First-principles data

Li3Mg2 (space group C2/m), (110) surface, 9.1 Å slab by DFT-PBE → theoretical band-gap energy 0.00 eV
α-GeTe, (11-20) surface, 6.2 Å slab by RPBE → theoretical band-gap energy 0.50 eV [measured: bulk GeTe (distorted rock salt, R3m): band gap = 0.6 eV]
Ta2AsPO10 (space group C2) by r²SCANh → theoretical band-gap energy 5.01 eV
SnBiSbTe4 (space group R3m), atomically thin sheet, 1 monolayer by MS2 → theoretical band-gap energy 0.71 eV
ScInN2, (11-20)-cut slab, approx. thickness: 8 Å, orientation: {110} (parent cubic basis), substitution: P for outermost N by DFT-PBEsol → theoretical band-gap energy 0.00 eV
β-quartz GeO2 by r²SCAN+rVV10 → theoretical band-gap energy 3.91 eV [measured: GeO2 (rutile, P42/mnm): band gap = 4.68 eV]
Zr3Ru3V2Si (space group P-6) by vdW-DF-C09 → theoretical band-gap energy 0.00 eV
Hf (space group Fm-3m), (110) surface, 9.4 Å film by optB86b-vdW → theoretical band-gap energy 0.00 eV [measured: bulk Hf (P63/mmc): band gap = 0 eV (a metal, no gap)]
PdCd3, (111)-cut slab, approximately 7 Å thick, with Hg on the outermost Cd sites by WC → theoretical band-gap energy 0.00 eV
CdAs, (010)-cut slab, ca. 8 Å thick by DFT-PBE → theoretical band-gap energy 0.70 eV
InGaAlP3 (space group Cm), (010) surface, 4.0 Å slab by DFT-PBE → theoretical band-gap energy 2.03 eV
Al2CTe (space group R3m), (11-20) surface, 9.2 Å film by DFT-PBE → theoretical band-gap energy 0.49 eV
HfGeO4 (space group Cmmm), (100) surface, 13.1 Å film by DFT-r2SCAN → theoretical band-gap energy 1.47 eV
AlBAsSb (space group R3m), (11-20) surface, 5.8 Å slab by DFT (LDA) (remark: doubtful: the gap is so narrow that the bands may be crossed or inverted) → theoretical band-gap energy 0.10 eV
WMoSe2Te2 (space group Cm) by GLLB-SC → theoretical band-gap energy 1.24 eV
MoSeTe (space group P3m1), atomically thin sheet, 1 monolayer by DFT-PBEsol → theoretical band-gap energy 1.34 eV